Simulation summary

At the DFT-LDA level, C36H32O4 [P-1, No. 2] shows a calculated Eg (direct) of 3.281 eV.

According to DFT (PBEsol), cubic BaFeO3 (uniaxial strain ∥ [001]: +1.2%) has a volume per atom of 11.9 Å³/atom. In experiments on unstrained BaFeO3 (R3m), the volume is 13.08 Å³/atom (293 K, diffraction).

At the TASK level, RbVOBr4 [C2, No. 5] shows a calculated Eg (direct) of 1.318 eV.

At the r2SCAN meta-GGA level, InGaP2 [R3m, No. 160] (12% unlike-species pairs, R3m ordering) shows a density of 4.453 g/cm^3, a ⟨dNN⟩ of 2.429 angstrom, a cell parameter a of 4.014 angstrom and a lattice parameter c of 79.05 angstrom.